## cubic CaZrO3 (space group Pm-3m)
DFT-PBE results
volume: 14.2 Å³/atom
lab value: volume = 12.99 Å³/atom (diffraction)

## HgMg2SeTe2 (space group I-4m2)
PET-OMat-S (machine-learned potential) results
volume: 32.5 Å³/atom